Crystal & Symmetry & lab value & Method & V/N [A^3/atom] \\
\hline
orthorhombic barium strontium titanium oxide Ba$_{15}$SrTi$_{16}$O$_{48}$ & Imm2 & - & r2SCAN+rVV10 & 13 \\
hexagonal lithium iridium hydride Li$_{3}$IrH & P$\bar{6}$m2 & - & r2SCAN & 11 \\
AuCs3Te2 & R-3c, #167 & - & r2SCAN & 53 \\
MgCdGeSe4 & I-4 & - & r2SCAN & 27 \\
orthorhombic lithium manganese chromium oxide LiMnCrO$_{4}$ & Imma & - & r2SCAN+U & 10 \\
monoclinic AsClTe & P2$_{1}$/c & - & r2SCAN+D4 & 27 \\
rhombohedral rubidium sulfide Rb$_{13}$S$_{2}$ & R$\bar{3}$ & - & r2SCAN & 83 \\
rhombohedral FeNi$_{2}$O$_{6}$Sb & R$\bar{3}$ & - & r2SCAN+U & 11 \\
orthorhombic silver selenide Ag$_{2}$Se & Pbcm & Ag2Se (P212121): volume 19.86 Å³/atom (290 K, diffraction) & r2SCAN & 23 \\
orthorhombic lead hafnium fluoride PbHfF$_{6}$ & Cmme & - & r2SCAN & 14 \\
rhombohedral zinc beryllium telluride Zn$_{3}$BeTe$_{4}$ & R3m & - & r2SCAN+rVV10 & 27 \\
tetragonal Cd$_{5}$SbTe$_{4}$ & I$\bar{4}$m2 & - & r2SCAN+rVV10 & 34 \\